DFT results

crystal; space group; system; theory; remark; result; measured
In₃GaPAs₃; #156; +1.5% equibiaxial strain in (0001); PBE0; -; calculated minimum direct band gap 1.079 eV; -
NaLaHf₂O₆; #123; -; HSEsol; -; calculated minimum direct band gap 5.265 eV; -
Hf4O4TeS3; I4mm; -; r2SCAN+D3(BJ); doubtful; electron effective mass m* 0.40 m0; -
TiF3; Pm-3m; -; r2SCAN; -; magnetization M 0.25 μ_B/atom; -
Sc₂CF₂; #164; -; LDA+SOC; -; electron effective mass m* 0.58 m0; -
Y₃Pd₂Cd₄; #12; -; PET-OMAD-S (machine-learned potential); -; "Hill shear modulus 26.52 GPa; VRH-averaged elastic modulus E 70.89 GPa; Poisson's ratio (Voigt–Reuss–Hill average) 0.337; polycrystalline longitudinal sound velocity 3.718 km/s; transverse wave speed c_T in a polycrystalline solid 1.845 km/s; θ_D from elastic constants 220.0 K"; -
Ti₂TaNbRu₂Al₁₀; #139; -; HISS; -; DOS within ~0.4 eV of E_F 0.461 states/eV per atom; -
TiSi₃O₈; #10; +1% equibiaxial strain in (001); revTPSS; -; volume 8.7 Å^3/atom; -
K2MnF5; P4/mmm; -; PBEsol; not the ground state; volume 17.0 Å^3/atom; -
CuGaSe2; Ibam; -; r2SCAN+D3(BJ); -; ΔH_f -0.41 eV/atom; CuGaSe2 (I-42d): formation enthalpy -316.6 kJ/mol
V₅Pd; #123; -0.8% equibiaxial strain in (001); PBEsol; -; volume 13.2 Å^3/atom; -
rock-salt strontium monoxide; #225; -; LDA; -; incompressibility 104 GPa; bulk modulus 86.7 GPa (rocksalt)
wurtzite gallium monoarsenide; #186; strained +1.8% in shear between [0001] and [1-100]; TPSSh; -; calculated band gap E_g 1.16 eV; unstrained GaAs (F-43m): band gap 1.43 eV (bulk)
Ca₆MoWO₁₂; #148; under uniaxial strain of +1% in the [11-20] direction; r2SCAN; -; "lattice parameter c 10.96 Å; crystal density 4.221 g/cm³; mean NN distance 2.045 Å; shortest W nearest-neighbour distance 1.932 Å; largest W–ligand distance in the first coordination shell 1.935 Å; ⟨ε_⊥⟩ -0.311 %"; -
sodium monoxide (Na₂O); #227; +2% equibiaxial strain in (111); HSE06; -; "cell parameter a 9.984 Å; crystal density 0.828 g/cm³; mean NN distance 2.159 Å; shortest O nearest-neighbour distance 2.153 Å; largest O–ligand distance in the first coordination shell 2.165 Å; out-of-plane strain ε_⊥ for the (111) orientation -2.298 %"; unstrained Na2O (Fm-3m): density 2.36 g/cm³
PtAl; #166; -; r2SCAN+rVV10; -; ΔH_f -0.84 eV/atom; PtAl (P213): formation enthalpy -47.95 kcal/mol (298 K)
NbWCu₂Rh₂; #44; -; WC; -; DOS within ~0.2 eV of E_F 1.022 states/eV per atom; -
ZrIr₂SiGe; #107; under uniaxial strain of -1.5% in the [001] direction; PBEsol; -; volume 15.8 Å^3/atom; -
BaNbO3; P63/mmc; -; PBEsol; -; ΔH_f -2.96 eV/atom; -
CoAg3Sn4; P-3m1; -; r2SCAN; -; "crystal density 8.383 g/cm³; mean NN distance 2.704 Å; cell parameter a 4.179 Å; lattice parameter c 11.23 Å; Ag-site bond length averaged over the 8 nearest neighbours 2.856 Å"; -
InGaMgO₄; #160; +0.8% equibiaxial strain in (0001); PBEsol0; -; calculated band gap E_g 4.26 eV; -
Nb₅Mo₄; #164; -; r2SCAN; -; incompressibility 217 GPa; -
MgPb3Sn2Se6; P3m1; +1% uniaxial strain along [11-20]; HSE06; -; calculated minimum direct band gap 0.391 eV; -
C₈H₅NiS₅; #4; at 6 GPa; rVV10; -; volume 11.3 Å^3/atom; C8H5NiS5 (P21) at ambient pressure: volume 14.36 Å³/atom (293 K, diffraction)
CoAu₅; #123; -; OFR2; -; "DOS within ~0.2 eV of E_F 0.402 states/eV per atom; spin polarization ratio near the Fermi energy -37.94 %; max. atomic spin moment m_s 1.895 μB"; -
Ru2PtAgAl6; Amm2; -; PBEsol; -; volume 14.2 Å^3/atom; -
AgInSe2; P42/m; -; AM05; -; incompressibility 6 GPa; AgInSe2 (chalcopyrite, I-42d): bulk modulus 42 GPa
ZnSnSeTe; #38; -; LDA; -; "DOS within ~0.2 eV of E_F 0.421 states/eV per atom; average Fermi velocity 6.440 10⁵ m/s"; -
Ag₂Al; #139; -; PBEsol; -; stiffness matrix element C44 64.41 GPa; -
UPdPt4; F-43m; -; PBEsol; -; volume 16.8 Å^3/atom; -
Sc₄CoAg₃; #123; under uniaxial strain of +3.6% in the [001] direction; PBEsol; -; magnetization M 0.05 μ_B/atom; -
lanthanum(III) iodide (LaI₃); -; two-dimensional crystal; PBEsol; -; ionization potential (IP) 5.91 eV; -